crystal & symmetry & system & functional & remark & result & expt. \\
\hline
PdF3 & P321 & - & r²SCAN-L & doubtful: it includes the strain energy of another functional's geometry & E_f -1.34 eV per atom & PdF3 (R-3): formation enthalpy = -482 kJ/mol \\
tetragonal SFRO(100) surface & - & 8.3 Å film & HSE06 & doubtful: this k-mesh is coarse for a metal & E_vac − E_VBM 4.47 eV & - \\
BaCu₂O₃ & Cmmm, #65 & - & SOGGA11 & - & N(E) within ~0.4 eV of EF 0.319 states/eV per atom & - \\
Mg14YSn & Amm2 & Ag substituting for Mg (site 4 of 7), 1 in 42 & PBEsol & - & N(E) within ~0.4 eV of EF 0.464 states/eV per atom & - \\
wurtzite copper(I) hydride(11-20) surface & - & 7.1 Å film & PBEsol & - & electron affinity (EA) 3.79 eV & - \\
Cd₄Sn₃GeAs₈ & C2, #5 & - & MS-PBEl & - & CdSnAs₂–CdGeAs₂ mixing energy (I-42d endmembers as reference) 5.110 meV/atom & - \\
BeCu₂SnTe₄ & I-4, #82 & As dopant on a Te site (As_Te), 1 in 16 & HSE06 & doubtful: it includes the strain energy of another functional's geometry & substitutional energy 1.05 eV & - \\
CdAs₂ (cadmium diarsenide) & Pna2₁, #33 & (100)-oriented surface, 10.3 Å film & r2SCAN & - & surface energy per unit area 0.35 J/m2 & - \\
AlGaTe₅ & I-4, #82 & - & PET-OMat-S (machine-learned potential) & - & E_f -0.29 eV per atom & - \\
Ra₂ScPtO₆ & Fm-3m, #225 & S dopant on an O site (S_O), 1 in 24 & r²SCAN+rVV10 & - & N(E) within ~0.4 eV of EF 0.548 states/eV per atom & - \\
InAl₄As₃Sb₂(010) surface & Imm2, #44 & 8.4 Å film & HSE12s & - & theoretical bandgap energy 1.32 eV & - \\
PtNi₅(101) surface & P4/mmm, #123 & 12.5 Å film & mBEEF & - & magnetic moment per atom 0.73 Bohr magnetons per atom & - \\
Ba₂Ag₄BiAs₃ & P-4m2, #115 & neutral vacant As site (Va_As) (4-fold site), 30-atom cell, from the pure elements & r2SCAN & - & ΔEf 0.47 eV & - \\
Ca₂HfIr₃ & P6₃/mmc, #194 & neutral vacant Hf site (Va_Hf), 36-atom cell & vdW-DF-cx & - & N(E) within ~0.4 eV of EF 0.678 states/eV per atom & - \\
Fe₃Ge & Pm-3m, #221 & - & optPBE-vdW & - & N(E) within ~0.4 eV of EF 0.943 states/eV per atom; spin polarization around the Fermi energy -48.12 %; largest on-site spin moment 2.177 Bohr magnetons & ordered moment = 2.2 μB (for Fe, magnetization and Mossbauer spectroscopy) \\
GeBi₄STe₆ & P-3m1, #164 & Sb dopant on a Bi site (Sb_Bi) (next to 6 Te), 1 in 12 & HSE06 & - & theoretical largest Eg near the Fermi energy 0.750 eV; theoretical ε(lowest unoccupied) − ε(highest occupied) 0.750 eV & - \\
TaNiGa & P-6m2 & - & r2SCAN & - & cell volume per atom 14.1 Å3/atom & - \\
InGaPAs & P222₁, #17 & Sb dopant on an As site (Sb_As), 1 in 8 & vdW-DF-C09 & doubtful: it includes the strain energy of another functional's geometry & substitutional energy 0.58 eV & - \\
ScMnGe(10-10) surface & P-62m, #189 & 5.6 Å film & PBEsol & - & surface energy per unit area 2.06 J/m2 & - \\
Y₂Si₂O₇ (yttrium pyrosilicate) & P4₃2₁2, #96 & - & r2SCAN & - & hole effective mass mh* harmonically averaged over directions 3.358 m_e; Voigt–Reuss–Hill shear modulus 71.36 GPa; Young's modulus (Voigt–Reuss–Hill average) 186.1 GPa; C11 294.4 GPa; C12 102.4 GPa; C13 78.09 GPa & Y2Si2O7 (C2/m): shear modulus = 65 GPa, Young's modulus = 170 GPa \\
MgAl₂TiO₆ & R3, #146 & - & HSE06 & - & theoretical largest Eg near the Fermi energy 5.316 eV; theoretical ε(lowest unoccupied) − ε(highest occupied) 5.316 eV & - \\
Ga₂AlAsSe₃(010) surface & Cm, #8 & 9.7 Å film & LDA & doubtful: the cell's symmetry or starting geometry may have kept it from a lower structure & E_vac − E_VBM 5.13 eV & - \\
MgSc₂SnO₆(10-10) surface & P-3m1, #164 & 5.8 Å film & PBEsol & - & surface energy per unit area 0.85 J/m2 & - \\
TlPbBr₃(100) surface & Cmcm, #63 & 8.7 Å film & PBEsol & - & E_vac − E_VBM 6.05 eV & - \\